DFT results

DFT (PBEsol) run on Hg2CuTi-type Mn₂CoGe (remark: doubtful) finished: magnetic moment = 0.75 μ_B/atom; vs measured: saturation moment per atom = 0.7475 μB (polycrystal, 5 K, SQUID)
DFT-LDA run on AgRhCo (space group Pmm2) finished: magnetic moment = 0.73 μ_B/atom